Computed values

formula	space group	case	measured	theory	remark	highest zone-center phonon frequency [cm⁻¹]
hcp Ni	P63/mmc	-1.6% uniaxial strain along [1-100]	-	DFT (PBEsol)	without LO-TO splitting	306
TaSiC2	P3m1	-	-	DFT (PBEsol)	without LO-TO splitting	820
TiTaSe2Te2	Pm	-	-	MACE-MPA-0 (machine-learned potential)	without LO-TO splitting	263
Be4CdS5	I-4m2	-	-	DFT (PBEsol)	without LO-TO splitting	634
HfSiC2	R3m, #160	-	-	DFT (PBE)	without LO-TO splitting	763
Pt3Hg	Pm-3m, #221	-	-	DFT (PBEsol)	without LO-TO splitting	176
FePtPdNi	Pmmm, #47	-	-	MACE-MPA-0 (machine-learned potential)	without LO-TO splitting	214
RuNiAl2	P4/mmm	-1.6% biaxial strain in the (001) plane	-	DFT (PBEsol)	without LO-TO splitting	383
layered LiCoO2	R-3m, #166	-	highest zone-centre phonon 595 cm⁻¹ (rhombohedral layered, Raman spectroscopy)	DFT (PBEsol)	without LO-TO splitting	587
MgI2	R-3m, #166	ε_biax = -1.6% in the (0001) plane	-	PBE+D4	without LO-TO splitting	276
WSeTe	-	isolated sheet, +2% in-plane biaxial strain	-	r2SCAN+D3(BJ)	without LO-TO splitting	278
BaSrZr2O6	Amm2, #38	-	-	DFT (PBEsol)	without LO-TO splitting	753
Y2In2AlGaN6	Pm, #6	-	-	MACE-MPA-0+D3(BJ) (machine-learned potential)	without LO-TO splitting	559
Rb2WO4	Fd-3m, #227	-	-	PET-OMat-S (machine-learned potential)	without LO-TO splitting	868
CdCrO4	I41/amd	-	-	MACE-MPA-0 (machine-learned potential)	without LO-TO splitting	883
Al4PSb3	Pmm2, #25	ε_biax = -1% in the (001) plane	-	DFT (PBEsol)	without LO-TO splitting	398
Ba3PbS4	Pm-3m, #221	-	-	DFT (PBEsol)	without LO-TO splitting	195
Ba2HgTeO6	Fm-3m, #225	-	-	DFT (PBEsol)	without LO-TO splitting	686
GeZrO4	Cmmm	-	GeZrO4 (I41/a): highest zone-centre phonon 802 cm⁻¹ (powder, Raman spectroscopy)	DFT-LDA	without LO-TO splitting	807
BaHg2CTe	P3m1	-	-	DFT (PBE)	without LO-TO splitting	390
B2 NiMn	-	-	-	DFT (PBE)	without LO-TO splitting	243
TaNbP2	Imm2, #44	uniaxial [010] strain of +1%, laterally clamped	-	MACE-MPA-0 (machine-learned potential)	without LO-TO splitting	302
B3N2P	P-6m2, #187	-	-	GFN1-xTB (tight binding)	doubtful: it relaxed to a cell whose proportions differ from the given one's by over 8%; without LO-TO splitting	1625
hexagonal LiO	P63/mmc, #194	under uniaxial strain of +0.5% in the [11-20] direction	unstrained LiO (P63/mmc): highest zone-centre phonon 790 cm⁻¹ (powder, Raman)	DFT (PBEsol)	without LO-TO splitting	829
Sn2Ge3Se4Te	I4mm, #107	-	-	PET-MAD-S 1.6 (machine-learned potential)	without LO-TO splitting	195
CdZnO2	P3m1, #156	-	-	AM05	without LO-TO splitting	538
corundum-type In2O3	R-3c	+3% shear strain between [1-100] and [0001]	unstrained In2O3 (R-3c): highest zone-centre phonon 590.3 cm⁻¹ (powder, room-temperature Raman scattering)	r2SCAN meta-GGA	without LO-TO splitting	614
MgGeO3	Cm, #8	-	MgGeO3 (R-3): highest zone-centre phonon 722 cm⁻¹ (powder, Raman and infrared spectroscopy)	SevenNet-0 (machine-learned potential)	without LO-TO splitting	769
NbSe2	-	isolated sheet, +1.2% in-plane biaxial strain	-	DFT (PBE)	without LO-TO splitting	275
In	P6/mmm	-	-	DFT (PBEsol)	without LO-TO splitting	106
B2 CoFe	Pm-3m	-	-	DFT (PBEsol)	without LO-TO splitting	258
Ba2ZrTiO6	Fm-3m, #225	ε_biax = -1.6% in the (110) plane	-	DFT (PBEsol)	without LO-TO splitting	808